crystal & symmetry & theory & result & measured \\
\hline
B2CaN2Ni2Sr & No. 11 & r2SCAN+rVV10 & formation energy from the elements -0.93 eV/atom & - \\
potassium tungsten oxide K6W2O9 & No. 225 & DFT (r2SCAN) & net magnetization 0.00 μB/atom & - \\
Os2Ga5Si & Pnnm & DFT (r2SCAN) & formation energy from the elements -0.19 eV/atom & - \\
thorium hafnium germanide Th4HfGe3 & No. 140 & DFT (PBEsol) & average volume per atom 24.0 Å³ per atom & - \\
rubidium mercury cadmium telluride Rb2HgCd2Te4 & No. 72 & r2SCAN+rVV10 & crystal density 5.65 g/cm3; decomposition energy ΔEd (compound minus competing phases) 14 meV/atom; atomisation energy per atom 2.41 eV/atom & - \\
bcc iron & - & a learned potential, on slabs that it relaxed and DFT didn't & weighted surface energy ⟨γ⟩ from the Wulff construction (slabs optimised with an ML potential, not with DFT) 2.81 J/m²; relative area of the predominant {hkl} family on the equilibrium crystal shape (ECS), from MLIP-optimized slabs without DFT reoptimization 35 %; equilibrium crystal shape (ECS) flatness (slabs relaxed by ML potential, not DFT) 1; elongation of the equilibrium crystal shape from slabs relaxed with a machine-learned potential rather than DFT 1; Wulff particle sphericity Ψ (surface slabs relaxed by a machine-learning force field, not DFT) 0.98 & - \\
ZrI2 & P63/mmc & rev-vdW-DF2 & average volume per atom 30.7 Å³ per atom & ZrI2 (P21/m): volume 31.61 Å³/atom (diffraction) \\
Sc4TeSe5 & Fdd2 & r2SCAN+rVV10 & average volume per atom 24.8 Å³ per atom & - \\